Simulation summary

Bi3Ga5P2 (No. 44) by r²SCAN (remark: doubtful: it includes the strain energy of another functional's geometry) → E_form -0.1 eV atom⁻¹
AlCr2NbSe6 (No. 146), under biaxial strain of +1.5% in the (0001) plane by HSE → calculated VBM–CBM gap 0.0 eV
Al2BrClSe2 (No. 25) by PBE+D3 → calculated minimum vertical band gap 1.461 eV
Cd2SSe (No. 187), under biaxial strain of +1.2% in the (0001) plane by GGA-PBEsol → E_strained − E_unstrained 2.103 meV atom⁻¹, average of the two in-plane principal stresses (tension taken as positive) 1.337 GPa
Mn2MoSi (No. 225) by DFT-LDA (remark: doubtful: it includes the strain energy of another functional's geometry) → E_form -0.3 eV atom⁻¹
double perovskite AgCs2F6In by GGA-PBEsol → atomic volume 18 Å³/atom
Al3CoIrNi (No. 99) by PET-OMat-S (machine-learned potential) → E_form -0.7 eV atom⁻¹
PbSnTe2 (Pmma), +1% biaxial strain in the (001) plane by optB88-vdW (remark: doubtful) → mean density of states in a window of roughly ±0.2 eV centred on EF 0.061 states/eV per atom
InPS4 (I-4), -0.75% biaxial strain in the (100) plane by r²SCAN → total (electronic + ionic) dielectric constant 9
rock-salt NZr, under biaxial strain of +2% in the (001) plane by r²SCAN → atomic volume 12 Å³/atom; vs lab value: unstrained NZr (Fm-3m): volume = 11.99 Å³/atom (diffraction)
Al2AsSb (R3m), +2% uniaxial strain along [11-20] by GGA-PBEsol → calculated minimum vertical band gap 0.197 eV
GaGe2Sn (No. 25) by GGA-PBEsol → average electron speed at the Fermi level 10.69 10⁵ m/s
Ca2Cl2O2Zn (No. 139), at 10 GPa by GGA-PBEsol → lowest Γ-point phonon frequency excluding acoustic modes (imaginary reported as negative) 122.2 cm-1
half-Heusler PtSbY by DFT-LDA → E_form -1.2 eV atom⁻¹
InN2Sc (No. 166), uniaxial strain ∥ [0001]: -3% by GGA-PBE → lattice constant a 3.293 Å, lattice parameter c 30.83 Å, density 6.462 g/cm³, mean distance to the closest neighbouring atom 2.281 Å, d_min(In–first shell) 2.323 Å, largest In–ligand distance in the first coordination shell 2.326 Å
Al2GaN4Y (No. 156), uniaxial strain ∥ [0001]: -3% by revPBE → calculated minimum vertical band gap 2.525 eV